| Compound | Symmetry | System | Method | Volume [Å^3/atom] | measured |
|---|---|---|---|---|---|
| dinickel silicide (Ni2Si) | Fm-3m | - | DFT-r2SCAN | 12.2 | Ni2Si (P63/mmc): volume = 10.51 Å³/atom (diffraction) |
| Mg2CdZn2O5 | R3m | +3% uniaxial strain along [0001] | DFT-PBEsol | 12.8 | - |
| CsCl-type caesium auride | - | - | r2SCAN+rVV10 | 37.2 | volume = 38.71 Å³/atom (diffraction) |
| lead(II) zirconate (PbZrO3) | Pnma | - | SevenNet-l3i5 (machine-learned potential) | 14.6 | PbZrO3 (Pbam): volume = 14.27 Å³/atom (100 K, diffraction) |
| TaNb3As2Sb2 | Pmm2 | - | PET-OMat-S (machine-learned potential) | 19.7 | - |
| Rb2PtSi2 | P-3m1 | - | DFT-PBE | 41.9 | - |
| ordered ZnSn0.5Si0.5O3 | R3 | +2% biaxial strain in the (0001) plane | rigid-ion Morse (force field) | 10.4 | - |
| ordered Hf0.5Zr0.25Ti0.25Se2 | I-42m | - | DFT-PBEsol | 22.9 | - |
| α-LiAlO2 | R-3m | -2.4% biaxial strain in the (0001) plane | DFT-PBE | 7.9 | unstrained LiAlO2 (P41212): volume = 10.52 Å³/atom (diffraction) |
| MgSnO2 | P4mm | at 4 GPa | DFT (LDA) | 14.7 | - |
| iridium disulphide (IrS2) | P63/mmc | - | PBE+D3(BJ) | 17.5 | IrS2 (Pnma): volume = 16.54 Å³/atom (diffraction) |
| ordered W0.875Mo0.125 | C2/m | - | DFT-PBE | 16.1 | - |
| Mn3InC | Pm-3m | no spin | DFT-PBEsol | 11.3 | - |
| ordered W0.5Mo0.5Ni3 | P-6m2 | - | DFT-PBEsol | 11.5 | - |
| SeCrO6 | P4cc | at 2.5 GPa | PET-OMat-S (machine-learned potential) | 12.8 | - |
| CSi7 | Cm | +1.5% biaxial strain in the (001) plane | GFN1-xTB (tight binding) | 19.2 | - |
| MnFe2Ni9 | P4/mmm | +1.6% biaxial strain in the (001) plane | DFT-PBEsol | 10.8 | - |
| cesium hexafluorotitanate(IV) (Cs2TiF6) | P-3m1 | +2.4% uniaxial strain along [1-100] | DFT-PBEsol | 18.3 | unstrained Cs2TiF6 (P-3m1): volume = 18.59 Å³/atom (295 K, diffraction) |
| rutile tin(IV) oxide | P42/mnm | +1% biaxial strain in the (001) plane | DFT-PBEsol | 12.4 | unstrained SnO2 (P42/mnm): volume = 11.91 Å³/atom (diffraction) |
| rhombohedral Sb | R-3m | - | DFT-r2SCAN | 31.3 | volume = 30.21 Å³/atom (299 K, diffraction) |
| ordered Ga0.5Al0.5N | R-3m | - | DFT-r2SCAN | 8.8 | - |
| GaN | P-6m2 | - | DFT (LDA) | 9.8 | GaN (P63mc): volume = 11.52 Å³/atom (diffraction) |
| TaMoC2 | R-3m | at 6 GPa | DFT-PBE | 10.6 | - |
| CuAu-I ordered In0.5Ga0.5As | P-4m2 | - | DFT-PBEsol | 25.5 | - |
| LaMoSb3 | Pbcm | - | DFT-PBE | 26.2 | - |
| SnIn2Se4 | I-4m2 | - | DFT-r2SCAN | 26.4 | - |
| BiSb3Se3Te3 | R3m | -2.25% biaxial strain in the (001) plane | PET-OMAD-S+D3(BJ) (machine-learned potential) | 27.1 | - |
| YTaB4 | Pmmm | - | DFT-PBEsol | 10.2 | - |
| TaSbS5 | I4mm | - | MACE-MPA-0 (machine-learned potential) | 35.5 | - |
| ordered Hg0.5Zn0.5Se0.25S0.25Te0.5 | P3m1 | - | Stillinger-Weber (force field) | 27.4 | - |
| ScGaN2 | P3m1 | - | DFT-PBE | 13.2 | - |
| SiO2 | Ima2 | - | DFT-PBEsol | 18.2 | SiO2 (P3121): volume = 12.56 Å³/atom (diffraction) |